DFT results

We ran DFT (PBEsol) on M'-dysprosium tantalate (-3% [010] uniaxial strain, lateral dimensions fixed) (remark: not the ground state) and found that its mean NN distance is 1.975 Å, its distance from tantalum to the closest atom in its first coordination shell is 1.872 Å and its distance from Ta to its farthest first-shell neighbor is 2.190 Å.
When the titanium tantalum oxide TiTaO4 (space group No. 119) is calculated with PW91, the density of states within about 0.2 eV of the Fermi energy is 0.681 states/eV per atom, the spin polarization near E_F is 89.59 % and the maximum local spin moment is 0.669 μB.
We ran DFT (LDA) on the titanium germanide TiGe (space group No. 216) and found that its cell volume per atom is 23 Å^3/atom.
We ran DFT (LDA) on Al7P4As3 (space group No. 160) (R3m atomic arrangement with 14% mixed pairs) and found that its theoretical direct gap E_g,dir is 1.909 eV.
We ran PBE+D3(BJ) on ordered Ge0.5Si0.5O2 (space group No. 4) and found that its theoretical direct gap E_g,dir is 4.226 eV.
When the rubidium potassium manganese fluoride RbK2Mn2F7 (space group No. 139) ((001) plane strained biaxially by +1%) is calculated with DFT (PBE) (remark: not the ground state), the magnetization M is 0.8 Bohr magnetons per atom.
When GeSi4C4Sn (space group No. 160) ((0001) plane strained biaxially by -0.8%) is calculated with DFT (PBE), the unit-cell parameter a is 3.270 Å, the lattice parameter c is 42.66 Å, the density is 4.435 g cm⁻³, the mean NN distance is 1.964 Å, the distance from silicon to the closest atom in its first coordination shell is 1.846 Å and the distance from Si to its farthest first-shell neighbor is 1.980 Å.
When delta-tungsten mononitride is calculated with DFT (PBE), the cell volume per atom is 10 Å^3/atom. Experiment gives WN (P-6m2) a volume of 10.23 Å³/atom (diffraction).